First-principles data

| crystal | space group | case | theory | remark | result | experiment |
|---|---|---|---|---|---|---|
| Cs2HgCl4 (caesium tetrachloromercurate) | P21 | - | DFT (r2SCAN) | doubtful: it includes the strain energy of another functional's geometry | ΔEf -1.68 eV per atom | - |
| La2FeHfS6 | Fm-3m | - | MS2 | - | orientationally averaged effective hole mass (harmonic average) 2.549 m_0 | - |
| Ag3AuCu2Sn2 | Amm2 | -1.5% equibiaxial strain in (001) | PBE+D3(BJ) | - | DOS near EF (about ±0.2 eV) 0.261 states/eV per atom | - |
| PbSnO3 | Pm-3m | on the lattice of PbTiO3 | PW91 | - | orientationally averaged effective hole mass (harmonic average) 0.626 m_0 | - |
| Hf3TaNb2C6 | P-3m1 | +2.4% equibiaxial strain in (11-20) | DFT (PBE) | - | DOS near EF (about ±0.4 eV) 0.305 states/eV per atom; elastic strain energy 23.71 meV/atom; average in-plane stress (tensile positive) 13.38 GPa | - |
| YTe (yttrium monotelluride) | P-6m2 | +0.75% equibiaxial strain in (0001) | MACE-MPA-0 (machine-learned potential) | - | elastic strain energy 1.165 meV/atom; average in-plane stress (tensile positive) 0.840 GPa | - |
| HfTi4N5 | R-3m | - | SevenNet-l3i5 (machine-learned potential) | without LO-TO splitting | ω_max(Γ) 562 cm^-1 | - |
| WTiO4 | Cmmm | at 6 gigapascals | optB88-vdW | - | DOS near EF (about ±0.2 eV) 0.619 states/eV per atom | - |
| Ag4S3 | R-3m | - | DFT (PBEsol) | - | D_calc 6.970 g/cm³; mean distance to the closest neighbouring atom 2.574 Å; unit-cell parameter a 3.877 Å; c-axis length 28.97 Å; average distance from the S site to the atoms in its nearest-neighbour shell 2.632 Å | - |
| GdYAs2 | R-3m | - | DFT (r2SCAN) | doubtful: it includes the strain energy of another functional's geometry | ΔEf -1.80 eV per atom | - |
| Ge11C | P3m1 | - | GFN1-xTB (tight binding) | - | V/N 22.4 A^3/atom | - |
| P2Te2S | - | 2D sheet | DFT (PBE) | - | ionization energy 4.53 eV | - |
| GaAlAsSb | R3m | -1.5% biaxial strain in the (0001) plane | PBE+D3(BJ) | - | computed Eg 0.42 eV | - |
| Cu2NiSn | Amm2 | +2% biaxial strain in the (001) plane | PET-OMat-S (machine-learned potential) | - | V/N 14.1 A^3/atom | unstrained Cu2NiSn (Fm-3m): volume = 13.26 Å³/atom (diffraction) |
| Zn5S4Te | I-4m2 | - | PET-OMat-S (machine-learned potential) | - | G_VRH 29.10 GPa; E_VRH 75.44 GPa; C11 110.6 GPa; C12 25.86 GPa; C13 49.58 GPa; C33 84.73 GPa | - |
| SnBiBr | P3m1 | - | optB88-vdW | - | V/N 34.6 A^3/atom | - |
| cubic perovskite KNiF3 | Pm-3m | +3% biaxial strain in the (001) plane | DFT (r2SCAN) | - | V/N 13.3 A^3/atom | - |
| Mg3N2O8 | P21/c | -2% uniaxial strain along [001] | PBE+D3 | - | average electron effective mass 0.50 m_0 | - |
| Pb2SbPO6 | Fm-3m | - | DFT (PBE) | - | ΔEf -1.22 eV per atom | - |
| CuAu-I ordered GaInAs2 | P-4m2 | at 1.5 GPa | DFT (r2SCAN) | - | V/N 25.0 A^3/atom | - |
| hcp Cd | P63/mmc | at 6 GPa | PBEsol+D3(BJ) | - | computed Eg 0.00 eV | Cd (P63/mmc) at ambient pressure: band gap = 0 eV (a metal, no gap) |
| TaS2 | - | sheet, +3.2% biaxial strain in its plane | DFT-LDA | without LO-TO splitting | ω_max(Γ) 362 cm^-1 | - |
| ScBN2 | R3m | - | DFT (PBEsol) | - | D_calc 3.561 g/cm³; mean distance to the closest neighbouring atom 1.698 Å; unit-cell parameter a 2.969 Å; c-axis length 15.36 Å; mean bond length between the Sc site and its 4 nearest neighbours 2.009 Å | - |
| Sn2GeSi5 | Cmm2 | - | MACE-MPA-0 (machine-learned potential) | - | K0 69 GPa | - |
| Nb5MoN6 | Amm2 | +1% uniaxial strain along [010] | DFT (PBE) | - | DOS near EF (about ±0.4 eV) 0.232 states/eV per atom; elastic strain energy 1.502 meV/atom; σ (uniaxial, tension positive) 4.749 GPa | - |
| ZrTiO4 (zirconium titanate) | P-4m2 | - | hybrid DFT (HSE06) | - | computed Eg 3.90 eV | ZrTiO4 (alloy, Pbcn): band gap = 3.65 eV (diffuse reflectance at room temperature) |
| MgZn2O3 | P3m1 | -0.75% equibiaxial strain in (0001) | rigid-ion Morse (force field) | - | elastic strain energy 0.725 meV/atom; average in-plane stress (tensile positive) -1.326 GPa | - |
| beta-tritin tetranitride | - | uniaxial [0001] strain of +1.5% | DFT (r2SCAN) | - | elastic strain energy 2.730 meV/atom; σ (uniaxial, tension positive) 3.408 GPa | - |
| Na3As-type trirubidium antimonide | - | -2.4% equibiaxial strain in (0001) | DFT (PBEsol) | - | lattice strain perpendicular to the (0001) planes 0.806 % | - |
| Ge3Si3N8 | Cc | at 20 gigapascals | DFT (PBE) | - | V/N 10.6 A^3/atom | - |
| Li2PdAg | Fm-3m | - | DFT (r2SCAN) | - | DOS near EF (about ±0.2 eV) 0.251 states/eV per atom; Fermi velocity averaged over the Fermi surface 9.577 10⁵ m/s | - |
| Al2AsPO8 | P222 | - | DFT-LDA | doubtful: it includes the strain energy of another functional's geometry | ΔEf -2.08 eV per atom | - |